We ran r2SCAN+D3(BJ)-ATM on niobium gallium carbide MAX phase (biaxially strained by +0.8% in the (10-10) plane) and found that its average volume per atom is 14.5 A^3/atom.
We ran LDA on Al3 As6 Ga2 In1 [P3m1, No. 156] and found that its calculated energy gap is 0.54 eV.
We ran r2SCAN+D3(BJ) on bismuth selenide bromide [P2_1/m, No. 11] (remark: without LO-TO splitting) and found that its maximum zone-center phonon frequency (no LO-TO splitting) is 183 cm⁻¹. Experimentally, BiSeBr (Pnma) has a highest zone-centre phonon of 180 cm⁻¹ (film, Raman).
When Hf1 Pd10 Ta1 [C2/m, No. 12] is calculated with GGA-PBEsol, the electronic density of states near the Fermi level (within about 0.4 eV) is 0.532 states/eV per atom, the isotropic shear modulus μ (Hill approximation) is 82.41 GPa, the Hill-averaged Young's modulus is 218.3 GPa, the maximum zone-centre phonon frequency ω_max of the modelled cell is 225.2 cm⁻¹, the mixing energy relative to TaPd5 and HfPd5 in the Cmmm structure is -1.986 meV per atom and the Voigt-Reuss-Hill Poisson ratio ν_VRH is 0.324.
When Sr2CuZn [R3m] (+1.2% uniaxial strain along [11-20]) is calculated with r2SCAN+SOC, the electronic density of states near the Fermi level (within about 0.2 eV) is 0.668 states/eV per atom and the average Fermi velocity is 5.202 10⁵ m/s.
We ran PBEsol+D3 on ZnO [F-43m] and found that its average volume per atom is 11.7 A^3/atom. In the lab, ZnO (P63mc) shows a volume of 11.80 Å³/atom (diffraction).
When CaSr3Zn2 [P4mm] is calculated with BEEF-vdW, the calculated energy gap is 0.00 eV.
When InGa3P2As2 [Cm] is calculated with GAM, the average volume per atom is 24.1 A^3/atom.
We ran GGA-PBEsol on Ca2 Sn1 Te3 [Immm, No. 71] and found that its unit cell dimension a is 4.460 Å, its cell length b is 6.306 Å, its c-axis length is 13.45 Å, its density ρ is 5.107 g/cm3 and its mean distance to the closest neighbouring atom is 3.153 Å.
When YAl2B2N5 [Imm2] is calculated with PET-OMat-S (machine-learned potential), the average volume per atom is 9.6 A^3/atom.
When GaBP2 [P3m1] (+2.4% biaxial strain in the (10-10) plane) is calculated with PET-OMAD-S (machine-learned potential), the average volume per atom is 16.0 A^3/atom.
When Br5 Cs1 In1 Rb1 [Pmmm, No. 47] is calculated with optB88-vdW, the average volume per atom is 39.8 A^3/atom.
We ran GGA-PBEsol on Co1 Cu1 Ti1 W1 [Pmmm, No. 47] and found that its formation energy from the elements is 0.02 eV/atom.
When ZrTi2S2Se4 [C2] is calculated with rVV10 (remark: without LO-TO splitting), the maximum zone-center phonon frequency (no LO-TO splitting) is 311 cm⁻¹.
When Fe3 Ga1 Si2 [P6/mmm, No. 191] is calculated with MACE-MPA-0 (machine-learned potential), the formation energy from the elements is -0.28 eV/atom.
We ran GGA-PBEsol on wurtzite cadmium(II) selenide [P6_3mc, No. 186] (biaxially strained by +1% in the (10-10) plane) and found that its energy difference ΔE with respect to the unstrained lattice is 1.115 meV per atom and its ⟨σ_∥⟩ (tension positive) is 0.698 GPa.
When Cd2 Mg5 O7 [R3m, No. 160] is calculated with HSE06, the calculated minimum direct band gap is 2.465 eV.
We ran HSE06 on Zn2GaAl2 [P2/m] and found that its calculated energy gap is 0.00 eV.
When Cu1 Nb2 Rh1 [C2/m, No. 12] is calculated with HSE06, the electronic density of states near the Fermi level (within about 0.4 eV) is 0.582 states/eV per atom and the mixing energy relative to NbRh and NbCu in the P2/m structure is -25.59 meV per atom.
When scandium orthoaluminate [Pmn2_1, No. 31] (using the GaAlO3 cell parameters) is calculated with HSE06+BSE, the E_b^exc of the direct-exciton ground state is 1.223 eV, the energy of the first bright exciton is 3.848 eV and the n(589 nm) with excitonic effects is 1.766.
We ran r²SCAN on Li1 Ni1 Pb1 Sc1 [F-43m, No. 216] and found that its average volume per atom is 16.2 A^3/atom.
We ran PET-OMat-S+D3(BJ) (machine-learned potential) on SrZnAsI [R-3m] and found that its formation energy from the elements is -1.13 eV/atom.
When Ga1 Ir3 [P4/mmm, No. 123] is calculated with SCAN (remark: doubtful: it includes the strain energy of another functional's geometry), the formation energy from the elements is -0.12 eV/atom.
When Al1 Cu1 Ni1 Ti1 [F-43m, No. 216] is calculated with optB86b-vdW, the elastic tensor component C44 is 102.1 GPa, the Voigt-Reuss-Hill Poisson ratio ν_VRH is 0.320, the longitudinal sound velocity v_l (polycrystalline) is 6.193 km/s, the transverse wave speed c_T in a polycrystalline solid is 3.188 km/s and the Debye temperature from elastic constants is 452.2 K.
We ran GGA-PBEsol on Ge5 S2 Te3 [Cm, No. 8] and found that its average volume per atom is 23.5 A^3/atom.
We ran HSE06+D3(BJ) on Mo2 S7 Se1 W2 [P3m1, No. 156] and found that its average volume per atom is 17.0 A^3/atom.
When Hf6 In3 Nb2 V1 [Cmmm, No. 65] is calculated with GGA-PBEsol (remark: doubtful), the max. atomic spin moment m_s is 1.004 Bohr magnetons.
We ran PET-MAD-S 1.6 (machine-learned potential) on SrLaIr2P2 [P-3m1] and found that its formation energy from the elements is -1.19 eV/atom.
We ran LDA on CuAl2-type iron digermanide (-2.4% strain along [001], no Poisson relaxation) and found that its electronic density of states near the Fermi level (within about 0.2 eV) is 0.514 states/eV per atom, its spin polarization ratio near the Fermi energy is -27.11 %, its max. atomic spin moment m_s is 1.146 Bohr magnetons, its energy difference ΔE with respect to the unstrained lattice is 7.944 meV per atom and its uniaxial stress (tension positive) is -8.312 GPa. When unstrained FeGe2 (I4/mcm) is measured, the ordered moment is 1 μB (for Fe, 4.2 K, approximate).
We ran GGA-PBEsol on RbBrF2 [R-3m] (-2.25% biaxial strain in the (0001) plane, other dimensions held) and found that its lowest optical phonon frequency at Γ (imaginary shown as negative) is 71.73 cm⁻¹, its mean clamped-ion dielectric constant is 2.230, its static refractive index n(0) averaged over directions is 1.493 and its birefringence (n_e − n_o) is 0.203.
We ran LAK on Al1 Ir1 Mn1 Ta1 [F-43m, No. 216] (+0.75% [111] uniaxial strain) and found that its calculated energy gap is 0.54 eV.
When Ta3 V2 [R-3m, No. 166] (using the V2Mo3 cell parameters) is calculated with HSE06, the electronic density of states near the Fermi level (within about 0.2 eV) is 0.907 states/eV per atom.